DFT results

Task: estimate the MACE-MPA-0+D3(BJ) (machine-learned potential) result for InGaAl2N4 (P-4m2).
Answer: V/N 11.8 Å3/atom

Q: What does AM05 give for Ni2VSb (Fm-3m)?
A: The V/N is 13.3 Å3/atom.

Q: What does r2SCAN+D4 give for ordered Cd0.5Zn0.5Te (P3m1)?
A: The V/N is 31.5 Å3/atom.

Task: estimate the PET-OMAD-S (machine-learned potential) result for IrPdGe2 (Pmc21).
Answer: V/N 15.6 Å3/atom

Task: estimate the DFT-PBEsol result for Hf2TiCN2 (I4mm).
Answer: V/N 11.0 Å3/atom

Q: What does MEAM (force field) give for Fe3Co2Ni (P4/mmm) (+3% biaxial strain in the (001) plane)?
A: The V/N is 11.8 Å3/atom.

Q: What does SCC-DFTB (tight binding) give for Si (Ia-3) (biaxial ε_∥ = +1.5%, (001) plane)?
A: The V/N is 18.9 Å3/atom.
Experiment gives unstrained Si (Ia-3) a volume of 18.26 Å³/atom (diffraction).

Task: estimate the PET-MAD-S 1.6 (machine-learned potential) result for TiNbGe2Si2 (C2) (-1% [100] uniaxial strain).
Answer: V/N 15.0 Å3/atom

Task: estimate the MACE-MPA-0 (machine-learned potential) result for Nb2CAs MAX phase (biaxial ε_∥ = +1.5%, (0001) plane).
Answer: V/N 14.8 Å3/atom

Q: What does PET-OMat-S+D3(BJ) (machine-learned potential) give for ordered Ge0.5Si0.5O2 (Fmmm) (under 12 GPa)?
A: The V/N is 17.7 Å3/atom.

Q: What does DFT-PBEsol give for CrNbO4 (Cmmm)?
A: The V/N is 10.6 Å3/atom.

Q: What does DFT-PBEsol give for C15 ZrV2 (biaxial ε_∥ = -1%, (110) plane)?
A: The V/N is 15.9 Å3/atom.
As measured, unstrained ZrV2 (Fd-3m) has a volume of 17.01 Å³/atom (diffraction).

Q: What does WC give for cubic PbTiO3 (Pm-3m) (under 4 GPa)?
A: The V/N is 11.8 Å3/atom.
Experiment gives PbTiO3 (P4mm) at ambient pressure a volume of 12.63 Å³/atom (diffraction).

Task: estimate the AM05 result for KTlCr2F6 (Fm-3m) (biaxial ε_∥ = +2%, (001) plane).
Answer: V/N 14.8 Å3/atom

Q: What does PET-OMat-S (machine-learned potential) give for NiFe (C2/m) (+1.5% biaxial strain in the (100) plane)?
A: The V/N is 11.5 Å3/atom.
Experiment gives unstrained NiFe (P4/mmm) a volume of 11.49 Å³/atom (diffraction).

Q: What does DFT-PBEsol give for MgPbO2 (Amm2) (biaxial ε_∥ = -1%, (010) plane)?
A: The V/N is 13.9 Å3/atom.

Q: What does SevenNet-l3i5 (machine-learned potential) give for SrCaZr2O6 (P4/mmm)?
A: The V/N is 14.6 Å3/atom.

Q: What does PET-OMAD-S (machine-learned potential) give for Sr4ScNbSe8 (C2/m) (under 2 GPa)?
A: The V/N is 26.9 Å3/atom.

Q: What does DFT-PBEsol give for Al5P3As2 (R3m)?
A: The V/N is 21.4 Å3/atom.

Task: estimate the MACE-MPA-0 (machine-learned potential) result for As2O5 (Fdd2).
Answer: V/N 16.8 Å3/atom
As measured, As2O5 (P212121) has a volume of 12.07 Å³/atom (diffraction).

Task: estimate the DFT (r2SCAN) result for Pb5SSe4 (Immm) (+2.4% uniaxial strain along [001]).
Answer: V/N 29.2 Å3/atom

Task: estimate the DFT (r2SCAN) result for LaBiAl2O6 (I-42m).
Answer: V/N 10.8 Å3/atom

Task: estimate the rigid-ion Morse (force field) result for GeSi2O6 (C222).
Answer: V/N 14.9 Å3/atom

Task: estimate the SevenNet-0 (machine-learned potential) result for Ba2LaRuO6 (P-1) (+2% [100] uniaxial strain) (remark: doubtful).
Answer: V/N 16.2 Å3/atom
As measured, unstrained Ba2LaRuO6 (P-1) has a volume of 15.59 Å³/atom (diffraction).

Task: estimate the DFT-PBE result for Ta3Hf4TiSi8 (Pmm2).
Answer: V/N 16.8 Å3/atom

Q: What does DFT-PBE give for hexagonal Gd2O3 (P-3m1) (+1.6% [0001] uniaxial strain)?
A: The V/N is 14.6 Å3/atom.
Measurements on unstrained Gd2O3 (Ia-3) find a volume of 15.80 Å³/atom (293 K, diffraction).

Task: estimate the SevenNet-l3i5 (machine-learned potential) result for KLaZr2O6 (Pmm2).
Answer: V/N 14.8 Å3/atom

Task: estimate the DFT-PBE result for ScNbO4 (P-4m2) (under 4 GPa).
Answer: V/N 10.6 Å3/atom

Q: What does DFT-PBE give for NiSi (F-43m)?
A: The V/N is 17.1 Å3/atom.
In the lab, NiSi (Pnma) shows a volume of 12.10 Å³/atom (diffraction).

Task: estimate the MACE-MPA-0 (machine-learned potential) result for ZnCd3O4 (Pm-3m).
Answer: V/N 12.9 Å3/atom

Q: What does DFT (r2SCAN) give for BaPbSn2O6 (P4/mmm) (-0.5% [001] uniaxial strain)?
A: The V/N is 13.8 Å3/atom.

Task: estimate the DFT-PBE result for Cu3Au-type HfIr3.
Answer: V/N 15.6 Å3/atom
When it is measured, the volume is 15.13 Å³/atom (diffraction).